crystal; symmetry; case; functional; remark; result; lab value
ordered Si0.5Ge0.5; Pmma; -2% equibiaxial strain in (010); PBEsol; without LO-TO splitting; highest optical phonon frequency at Γ 503 cm⁻¹; Si0.5Ge0.5 (diamond-type random alloy, Fd-3m): highest zone-centre phonon = 490 cm⁻¹ (film, 300 K, Raman scattering)
TiHfMoSi6; P2; -; r²SCAN; -; enthalpy of formation -0.46 eV atom⁻¹; -
MoSTe; F-43m; -; SevenNet-0 (machine-learned potential); -; cell volume per atom 23.9 Å3/atom; -
ordered CuGa1.5Al1.5; P-4m2; fixed Ag2Ga3Al3 cell; PBEsol; -; "mean nearest-neighbour distance 2.832 angstrom; mean distance d_avg of the 12 nearest atoms from the Cu site 2.879 angstrom"; -
Cd8SSe4Te3; P3m1; -; PET-OMat-S (machine-learned potential); -; enthalpy of formation -0.54 eV atom⁻¹; -
PtSe2Te2Ti; P-3m1; under an applied pressure of 2 GPa; LDA; -; magnetic moment per atom 0.01 Bohr magnetons per atom; -
BrNNaTi; R3m; +3% equibiaxial strain in (0001); optB86b-vdW; -; computed band-gap energy 0.00 eV; -
CaO9Sn3Sr2; P4/mmm; under an applied pressure of 4.5 GPa; PBEsol; -; cell volume per atom 12.9 Å3/atom; -
CdO4SnZn; Pmma; -; PBE; -; computed lowest direct band-gap energy E_dir 0.537 eV; -
Nb3Cu; Pm-3m; -; PET-OMat-S (machine-learned potential); -; enthalpy of formation 0.15 eV atom⁻¹; -
C2Si2SnTa; P3m1; -; rVV10; -; electronic DOS in a window of about ±0.2 eV centered on the Fermi energy 0.560 states/eV per atom; -
barium monoselenide (BaSe); Fm-3m; fixed PbSe cell; GW (G0W0 from PBE); -; computed lowest direct band-gap energy E_dir 2.600 eV; unstrained BaSe (NaCl type, Fm-3m): smallest direct gap = 3.66 eV (single crystal, 2 K, direct gap at X point)
ordered GaP0.5As0.5; P3m1; -3% equibiaxial strain in (10-10); PET-OMat-S (machine-learned potential); -; cell volume per atom 21.4 Å3/atom; -
Mg5Sn2O7; C2/m; -; r²SCAN; -; enthalpy of formation -2.33 eV atom⁻¹; -
Ba3P2SZn; P4/mmm; under an applied pressure of 1 GPa; PBE; -; lowest zone-center optical phonon frequency (negative if imaginary) 30.22 cm⁻¹; -
hexagonal boron nitride; -; biaxially strained by +2% in the (0001) plane, cell otherwise fixed; rev-vdW-DF2; -; direction-averaged in-plane stress σ_ip (positive for tension) 19.66 GPa; -